Computed values

Compound  Symmetry  Case  Method  Result  observed
Mn-Fe-Pd-Ni compound MnFe2Pd2Ni7  Pmm2  +3% (001) biaxial strain  vdW-DF  net magnetic moment μ 1.20 μB/atom  -
W3S2Se4  P3m1  -  r²SCAN+rVV10  mh* (harmonic average over directions) 0.876 mₑ  -
Ni-Ir-Pt compound NiIrPt  Imma  4.5 GPa  PBEsol  density of electronic states g(E) within roughly 0.2 eV on either side of the Fermi level 1.521 states/eV per atom  -
C2N2Se3  Pnma  2 GPa  r²SCAN+D3(BJ)  conduction-band effective mass 0.63 mₑ  -
Ta-W-Mo compound Ta2WMo6  C2/m  -  TASK  density of electronic states g(E) within roughly 0.2 eV on either side of the Fermi level 0.442 states/eV per atom  -
Co-Fe-Al compound CoFeAl  I4mm  -  LDA  net magnetic moment μ 1.00 μB/atom  -
tungsten arsenide WAs2  C2/m  +2.4% (001) biaxial strain  r2SCAN  length of lattice vector a 9.295 angstrom; lattice parameter b 3.431 angstrom; unit-cell edge length c 7.640 angstrom; density 10.51 g/cc; average nearest-neighbour interatomic distance 2.581 angstrom; shortest As–neighbor distance in the first coordination shell 2.499 angstrom  WAs2 (C2/m): a = 9.085, b = 3.318, c = 7.69 Å (powder, X-ray diffraction, on the paper's own axes)
strontium indium cadmium chloride SrIn2CdCl6  R3  -  HSE06  formation energy per atom -1.47 eV/atom  -